Computed values

VMoRu (No. 129), (001) slab, 9.2 Å slab / HSE06 / computed band-gap energy: 0.00 eV
TaMo6 (R-3) / HSE12 / computed band-gap energy: 0.00 eV
IrNiCu4 (No. 123), (101) slab, 10.1 Å slab / BEEF-vdW / computed band-gap energy: 0.00 eV
CaPdAgSi2 (I-4m2), (100) surface, 8.4 Å film / LDA / computed band-gap energy: 0.00 eV
ZnHg2Se2Te (P1) / HSE06 / computed band-gap energy: 0.37 eV
zeta-Ti4N3, (11-20) slab, 4.5 Å slab / HSE06 / computed band-gap energy: 0.00 eV
SrPdAuAs2, (100) thin film, ca. 9 Å thick, in the ordered crystal's own setting / HSE06 / computed band-gap energy: 0.00 eV
InSb3SeSTe4 (Pm) / r2SCAN+D3(BJ) / computed band-gap energy: 0.41 eV
Hf6Sn2Ge (No. 189), (10-10) slab, 19.6 Å slab / r²SCAN / computed band-gap energy: 0.00 eV
TiNi5Cu2 (I4/mmm), (100) surface, 5.4 Å film / HSE06 / computed band-gap energy: 0.00 eV
Ti2PdN (R-3m), (11-20) surface, 8.8 Å film / HISS / computed band-gap energy: 0.00 eV
Ba2CaReO6 (No. 87), (100) slab, 8.8 Å slab / optB88-vdW / computed band-gap energy: 0.00 eV
TmIn3 (Pm-3m) / HSE06 / computed band-gap energy: 0.00 eV; vs lab value: band gap 0 eV (metallic, no gap)
PdTeI (No. 131), (001) slab, 5.6 Å slab / HSE12 / computed band-gap energy: 0.00 eV
Ga4As3N (Pm-3m) / r²SCAN / computed band-gap energy: 0.00 eV
CmAs, (001) thin film, thickness ≈ 12 Å, Y substituted for the outermost Cm / HSE06 / computed band-gap energy: 0.00 eV
V2S3 (No. 167), (11-20) slab, 5.6 Å slab / r²SCAN / computed band-gap energy: 0.00 eV
CaLaPd2As2 (P-3m1), (11-20) surface, 6.4 Å film / HSE06 / computed band-gap energy: 0.00 eV
CoNi3Cu2, (0001) thin film, approx. thickness 12 Å, Pd instead of the outermost Ni / HSE06 / computed band-gap energy: 0.00 eV
In4Ta3NbO16 (No. 5) / MN12-SX / computed band-gap energy: 4.23 eV
VMnCoSi (No. 216) / LDA+SOC / computed band-gap energy: 0.00 eV
Co2Pt5Ni3 (No. 12) / r²SCAN / computed band-gap energy: 0.00 eV
wurtzite-derived ZnTiN2 / PBEsol+DMFT / computed band-gap energy: 3.24 eV
Ti3Ir2PdZnIn2 (Amm2) / MS2 / computed band-gap energy: 0.00 eV
ZrNiGe half-Heusler / HSE06 / computed band-gap energy: 0.83 eV
HfTa2Nb2, (0001) thin film, ca. 10 Å thick, in the ordered crystal's own setting / HSE06 / computed band-gap energy: 0.00 eV
LaAu (No. 62), (001) slab, 5.9 Å slab / r²SCAN / computed band-gap energy: 0.00 eV
Hf3SnS8 (No. 10) / HSE06+D3(BJ) / computed band-gap energy: 1.36 eV
TaMo3S4Se4 (No. 6) / HSE06+D3(BJ) / computed band-gap energy: 0.00 eV
ZrTe2 (R-3m), sheet, 1 layer / HSE06+D3(BJ) / computed band-gap energy: 0.00 eV
V4InAlC2 (No. 187), (11-20) slab, 5.9 Å slab / HSE06 / computed band-gap energy: 0.00 eV
LaRuSi2 (No. 11) / rVV10 / computed band-gap energy: 0.00 eV